{"compound": "monoclinic CdLiNaO2", "space_group": "C2/m", "method": "DFT (PBEsol)", "remark": "without LO-TO splitting", "highest-frequency Γ mode without LO–TO splitting [cm^-1]": 544}
{"compound": "tetragonal Ag2AsS4Zn", "space_group": "I-42m", "system": "cell parameters taken from Cu2ZnAsS4", "method": "WC", "DOS within ~0.2 eV of EF [states/eV per atom]": 0.270}
{"compound": "hexagonal O2V", "space_group": "P63mc", "method": "DFT-LDA", "remark": "doubtful: it includes the strain energy of another functional's geometry", "formation energy [eV atom⁻¹]": -2.52, "experiment": "O2V (P21/c): formation enthalpy -713.8 kJ/mol (298 K, Kubaschewski thermochemical tables)"}
{"compound": "hexagonal InKO2", "space_group": "P63/mmc", "system": "under biaxial strain of +1% in the (11-20) plane", "method": "N12", "εs": 10.7}
{"compound": "rhombohedral GaInLa2O6", "space_group": "R-3", "method": "DFT (PBEsol)", "computed smallest valence-to-conduction band gap at the same k-point [eV]": 3.426}
{"compound": "rhombohedral AlCdSbSe", "space_group": "R3m", "method": "DFT (PBEsol)", "lowest q = 0 optical phonon frequency ν_opt (minus sign if imaginary) [cm^-1]": 41.18}
{"compound": "MgSiO3", "space_group": "Pmma", "method": "rev-vdW-DF2", "remark": "without LO-TO splitting", "highest-frequency Γ mode without LO–TO splitting [cm^-1]": 1093, "experiment": "MgSiO3 (R-3): highest zone-centre phonon 802 cm⁻¹ (powder, 293 K, Raman spectroscopy)"}
{"compound": "TaIrNiZn", "space_group": "I-4m2", "method": "r2SCAN meta-GGA", "computed energy gap [eV]": 0.00}
{"compound": "orthorhombic Mo3W", "space_group": "Cmmm", "method": "PET-MAD-S 1.6 (machine-learned potential)", "volume [Å³/atom]": 15.9}
{"compound": "tetragonal CdMgTe2", "space_group": "P-4m2", "system": "under biaxial strain of +2.4% in the (001) plane", "method": "GW (G0W0@r2SCAN)", "computed smallest valence-to-conduction band gap at the same k-point [eV]": 2.527}
{"compound": "tetragonal Ge2Ni2Sr", "space_group": "I4/mmm", "method": "PET-OMat-S (machine-learned potential)", "volume [Å³/atom]": 18.1}
{"compound": "cubic Hf3NTa", "space_group": "Pm-3m", "method": "HSE06 hybrid DFT", "volume [Å³/atom]": 17.6}
{"compound": "cubic AlFe3", "space_group": "Fm-3m", "method": "DFT-LDA", "remark": "doubtful", "lowest q = 0 optical phonon frequency ν_opt (minus sign if imaginary) [cm^-1]": 240.3}
{"compound": "tetragonal AgBr4Cu2", "space_group": "I-4", "method": "DFT (PBEsol)", "volume [Å³/atom]": 25.7}
{"compound": "Sr2NH", "space_group": "P-3m1", "method": "AFQMC", "atomisation energy per atom [eV atom⁻¹]": 3.272}
{"compound": "NiNbAl2", "space_group": "P4/mmm", "method": "DFT (PBEsol)", "C13 [GPa]": 116.2, "C33 [GPa]": 240.5, "C44 [GPa]": 116.6, "isotropically averaged Drude plasma energy [eV]": 4.454, "ħω_p,ab [eV]": 4.479, "ωp ∥ c [eV]": 4.404}
{"compound": "orthorhombic CuPd2Zn", "space_group": "Cmmm", "method": "DFT (PBEsol)", "volume [Å³/atom]": 13.3}
{"compound": "orthorhombic I4Na2Pb", "space_group": "Cmmm", "system": "under biaxial strain of -2.4% in the (001) plane", "method": "PET-OMat-S (machine-learned potential)", "E_strained − E_unstrained [meV/atom]": 2.947, "half-trace of the in-plane stress tensor (compression negative) [GPa]": -0.506}
{"compound": "tetragonal AgB2CuS4", "space_group": "I-4", "method": "r2SCAN meta-GGA", "formation energy [eV atom⁻¹]": -0.37}
{"compound": "tetragonal MoO8SiY2", "space_group": "I-4", "system": "under biaxial strain of +2.4% in the (001) plane", "method": "DFT (PBEsol)", "E_strained − E_unstrained [meV/atom]": 12.77, "half-trace of the in-plane stress tensor (compression negative) [GPa]": 7.159}
{"compound": "Rb2CaThO4", "space_group": "P2/m", "system": "+3.6% biaxial strain in the (010) plane, other dimensions held", "method": "DFT (PBEsol)", "remark": "without LO-TO splitting", "highest-frequency Γ mode without LO–TO splitting [cm^-1]": 497}
{"compound": "Ga5P4Sb", "space_group": "Imm2", "method": "rev-vdW-DF2", "average electron effective mass [mₑ]": 0.08}
{"compound": "baddeleyite-type NNbO", "system": "under biaxial strain of +1% in the (010) plane", "method": "DSH", "computed energy gap [eV]": 3.01, "experiment": "NNbO (P21/c): band gap 2.1 eV (film)"}
{"compound": "tetragonal IrRu", "space_group": "P4/mmm", "method": "DFT (PBEsol)", "unit cell dimension a [angstrom]": 2.680, "cell parameter along the c axis [angstrom]": 3.804, "ρ_calc [g/cm^3]": 17.82, "mean distance to the closest neighbouring atom [angstrom]": 2.680}